{"compound": "C11H17NO3", "space_group": "P1", "system": "+1.5% uniaxial strain along [001], other dimensions held", "method": "DD-r2SCANH", "calculated lowest direct bandgap [eV]": 7.829}
{"compound": "K2NiH4", "space_group": "I4/mmm", "system": "+1.5% shear strain between [001] and [100]", "method": "r²SCAN", "calculated lowest direct bandgap [eV]": 1.728}
{"compound": "Ca2AgCuS2F2", "space_group": "P-4m2", "system": "on the lattice of Sr2AgCuS2F2", "method": "evGW0@r2SCAN", "calculated lowest direct bandgap [eV]": 1.978, "median optical transition energy [eV]": 6.659}
{"compound": "barium thiosilicate", "space_group": "Ama2, No. 40", "method": "DSH", "calculated lowest direct bandgap [eV]": 5.084}
{"compound": "NiZnC4N4", "space_group": "P42/mcm", "system": "at 3 GPa", "method": "LDA", "calculated lowest direct bandgap [eV]": 3.099}
{"compound": "AgAs2Na5S8", "space_group": "Pm, No. 6", "system": "+1.5% strain along the [010] axis, no transverse cell relaxation", "method": "HSE06", "calculated lowest direct bandgap [eV]": 2.945}
{"compound": "tetrachlorosilane", "space_group": "I-43m, No. 217", "method": "PBEsol+D3(BJ)", "calculated lowest direct bandgap [eV]": 5.691}
{"compound": "scandia", "space_group": "P6_3mc, No. 186", "system": "at 12 GPa", "method": "HSE06", "calculated lowest direct bandgap [eV]": 3.296, "median optical transition energy [eV]": 8.819, "experimental value": "Sc2O3 (Ia-3) at ambient pressure: band gap 5.7 eV"}
{"compound": "Al6AsP5", "space_group": "Cm, No. 8", "method": "r²SCAN", "calculated lowest direct bandgap [eV]": 2.072}
{"compound": "CdGeK2", "space_group": "Cmcm, No. 63", "system": "at 3 GPa", "method": "SCAN+rVV10", "remark": "doubtful: the gap is so narrow that the bands may be crossed or inverted", "calculated lowest direct bandgap [eV]": 0.324}
{"compound": "Sc4C3", "space_group": "I-43d", "system": "-0.8% biaxial strain in the (110) plane", "method": "WC", "calculated lowest direct bandgap [eV]": 0.265}
{"compound": "P8SiSn3Zn4", "space_group": "C2, No. 5", "system": "-1.2% equibiaxial strain in (001)", "method": "HSE12s", "calculated lowest direct bandgap [eV]": 1.873}
{"compound": "F6HfLiRb", "space_group": "P312, No. 149", "system": "fixed RbLiTiF6 cell", "method": "HLE17", "calculated lowest direct bandgap [eV]": 8.293}
{"compound": "Al2In3P5", "space_group": "R3m, No. 160", "method": "HSE06", "calculated lowest direct bandgap [eV]": 2.168, "median optical transition energy [eV]": 5.130, "experimental value": "Al2In3P5 (alloy, P63mc): band gap 2.23 eV (nanostructure, 300 K, photoluminescence)"}
{"compound": "BiO4Y", "space_group": "I4_1/amd, No. 141", "system": "-2.4% equibiaxial strain in (001)", "method": "PBEsol0", "calculated lowest direct bandgap [eV]": 3.062}
{"compound": "C6H16Al2Cl4N2", "space_group": "P-1", "system": "at 1 GPa", "method": "rVV10", "calculated lowest direct bandgap [eV]": 5.517}
{"compound": "FrLiHgS2", "space_group": "I-4m2", "method": "r²SCAN", "calculated lowest direct bandgap [eV]": 1.527}
{"compound": "Pb5Se2Te5Zn2", "space_group": "R3m, No. 160", "system": "fixed Pb5Cd2Se2Te5 cell", "method": "HSE06", "calculated lowest direct bandgap [eV]": 1.034}
{"compound": "LiBa4Bi3O12", "space_group": "Im-3m", "system": "+1% uniaxial strain along [111]", "method": "r²SCAN", "calculated lowest direct bandgap [eV]": 0.956}
{"compound": "BrCl6Cs", "space_group": "C2/m, No. 12", "method": "WC", "calculated lowest direct bandgap [eV]": 1.524}
{"compound": "As2CsMg4Sb", "space_group": "P4/mmm, No. 123", "system": "+1% equibiaxial strain in (100)", "method": "PBEsol", "calculated lowest direct bandgap [eV]": 0.894}
{"compound": "C6H16O14", "space_group": "P-1, No. 2", "system": "at 1 GPa", "method": "M06", "remark": "doubtful: the run may have ended in a false, metastable or unconverged electronic or spin state", "calculated lowest direct bandgap [eV]": 7.862}
{"compound": "AlAsIn3P3", "space_group": "P3m1, No. 156", "system": "-0.75% equibiaxial strain in (0001)", "method": "DD-r2SCANH", "calculated lowest direct bandgap [eV]": 1.511}
{"compound": "Ruddlesden–Popper O10Sr4Ti3", "system": "at 9 GPa", "method": "HSE06", "calculated lowest direct bandgap [eV]": 3.738}
{"compound": "zinc-blende GaN", "space_group": "F-43m", "system": "-1.6% uniaxial strain along [110]", "method": "mTASK", "calculated lowest direct bandgap [eV]": 2.598, "experimental value": "unstrained GaN (sphalerite, F-43m): band gap 3.27 eV"}
{"compound": "BiInSSe2", "space_group": "P3m1, No. 156", "method": "r²SCAN", "calculated lowest direct bandgap [eV]": 1.129}
{"compound": "Al2BIn3P6", "space_group": "P3m1, No. 156", "system": "at 1.5 GPa", "method": "HSE06", "remark": "doubtful: the run may have ended in a false, metastable or unconverged electronic or spin state", "calculated lowest direct bandgap [eV]": 0.560}
{"compound": "Al5As4InP2", "space_group": "P3m1, No. 156", "system": "at 1 GPa", "method": "SCAN", "calculated lowest direct bandgap [eV]": 1.619}
{"compound": "GePb2S4", "space_group": "P2_1/m, No. 11", "method": "HSE06", "calculated lowest direct bandgap [eV]": 2.393, "experimental value": "GePb2S4 (α, monoclinic, P21/c): band gap 2.29 eV"}
{"compound": "CdMg2Se4Sn", "space_group": "C2/m, No. 12", "system": "+1.5% equibiaxial strain in (010)", "method": "B3LYP", "calculated lowest direct bandgap [eV]": 2.532}
{"compound": "In7P5As2", "space_group": "I-4m2", "method": "MS-PBEl", "calculated lowest direct bandgap [eV]": 0.587}
{"compound": "C7H9N", "space_group": "Fdd2, No. 43", "method": "PBEsol+D3", "calculated lowest direct bandgap [eV]": 4.026}